CoCeSi₂ (Cmcm, #63), Ge_Si defect (3-fold site), 1 in 16 by SOGGA (remark: doubtful: the result may have an error that comes from the set-up or the analysis) → density of states within about 0.4 eV of the Fermi energy 1.135 states/eV per atom
BiTeCl (P6₃mc, #186) by DFT (PBEsol) → electron effective mass 0.19 m_0; vs measured: BiTeCl (P63mc): electron mass 0.2 m_e (doped, in the basal plane, Shubnikov-de Haas oscillations)
Nb₂TeSeS₂ (Pm, #6) by SCAN+rVV10 (remark: doubtful: it includes the strain energy of another functional's geometry) → E_mix (ref. NbSeS and NbTeS, both R3m) -8.181 meV/atom
NaScAsPO7 (P1) by DFT (r2SCAN) (remark: doubtful) → hole effective mass m_h* harmonically averaged over directions 3.217 m_0